{"compound": "Ni2P", "space_group": "P-62m, #189", "method": "optB88-vdW//rev-vdW-DF2", "remark": "not checked against measurements", "formation enthalpy (from solid Ni and black phosphorus) [eV atom⁻¹]": -0.43}
{"compound": "Al2Ru", "space_group": "Fddd, #70", "method": "RPBE//rev-vdW-DF2", "formation enthalpy [eV atom⁻¹]": -0.69}
{"compound": "Mo2C", "space_group": "Pbcn", "method": "PBEsol on r²SCAN geometries", "formation enthalpy (against diamond) [eV atom⁻¹]": -0.20}
{"compound": "Ti2CN", "space_group": "I41/amd, #141", "system": "an ordered alloy", "method": "optB86b-vdW on r²SCAN geometries", "formation enthalpy (against diamond) [eV atom⁻¹]": -1.49}
{"compound": "zeta-Fe2N-type W2C", "method": "optB88-vdW//rev-vdW-DF2", "remark": "not checked against measurements", "formation enthalpy [eV atom⁻¹]": -0.04, "measured": "W2C (P-3m1): formation enthalpy = -26.4 kJ/mol (298 K)"}
{"compound": "Pd2Si", "space_group": "P-62m, #189", "method": "r²SCAN+rVV10 on rescaled r²SCAN geometries", "formation enthalpy [eV atom⁻¹]": -0.70, "measured": "formation enthalpy = -240 kJ/mol, or -0.828 eV/atom (298 K)"}
{"compound": "TaSi2", "space_group": "P6222", "method": "PBEsol on rescaled r²SCAN geometries", "formation enthalpy [eV atom⁻¹]": -0.58, "measured": "formation enthalpy = -27.9 kcal/mol (298 K)"}
{"compound": "Ti3SiC2", "space_group": "P63/mmc, #194", "method": "optB86b-vdW on r²SCAN geometries", "formation enthalpy (against diamond) [eV atom⁻¹]": -0.93}
{"compound": "zinc blende BP", "space_group": "F-43m, #216", "method": "rev-vdW-DF2", "remark": "not checked against measurements", "formation enthalpy (from α-boron and black phosphorus) [eV atom⁻¹]": -0.45}
{"compound": "Al3Zr5", "space_group": "I4/mcm, #140", "method": "r²SCAN+rVV10//rev-vdW-DF2", "remark": "a lower electronic state may exist", "formation enthalpy [eV atom⁻¹]": -0.44, "measured": "formation enthalpy = -384 kJ/mol, or -0.4975 eV/atom (Knudsen effusion)"}
{"compound": "η2-CuAl", "space_group": "C2/m", "method": "r²SCAN+rVV10//rev-vdW-DF2", "formation enthalpy [eV atom⁻¹]": -0.24, "measured": "formation enthalpy = -9.8 kcal/mol (298 K)"}
{"compound": "m-Nb12O29", "method": "r²SCAN+rVV10//rev-vdW-DF2", "remark": "not checked against measurements; has imaginary modes; open d shells are described poorly without a U", "formation enthalpy [eV atom⁻¹]": -2.90}